Hg substituting for Al (next to 2 Ag, 6 Al and 4 Ta) in Ta2AgAl5 in P4/mmm (1 in 20) was studied in SCAN, where its density of states within about 0.4 eV of the Fermi level equals 0.538 states/eV per atom. Within HSEsol, the (111) surface of Cs2SnCl6 in Fm-3m (17.3 Å film) is found to have a calculated smallest direct gap of 3.960 eV. When bulk Cs2SnCl6 (Fm-3m) is measured, the optical gap is 4.39 eV (powder, UV-vis absorption edge). Within GGA-PBE, a SiPb(11-20) slab in P63mc (6.6 Å slab) is found to have a surface energy of 0.56 J/m². Within LDA, a 2D sheet of antimony trisulfide in Pnma (3L) is found to have an ionization energy of 5.59 eV. A neutral W-on-Mo antisite (site 2 of 3) in WMo3S4Te4 in P3m1 (36-atom cell, from the pure elements) was studied in PET-OMAD-S (machine-learned potential) (remark: doubtful: it includes the strain energy of another functional's geometry), where its formation energy equals 0.20 eV. Within GGA-PBE, a neutral Li vacancy in KLiAgI3 in Pmm2 (24-atom cell, from the pure elements) (remark: doubtful: it includes the strain energy of another functional's geometry) is found to have a formation energy of 2.79 eV. Within r²SCAN, lead replacing molybdenum (Pb_{Mo}) in WMoGeSi3 in P4mm (substitution level 1/4) is found to have a lattice constant a of 3.322 Å, a lattice constant c of 7.973 Å, a mean distance from the doped site to its 10 nearest neighbours of 2.829 Å and a change in volume per atom of 6.158 %. Within LDA, scandium tantalate in Pc is found to have a calculated widest gap near the Fermi level of 2.997 eV and a calculated gap between filled and empty levels of 2.997 eV.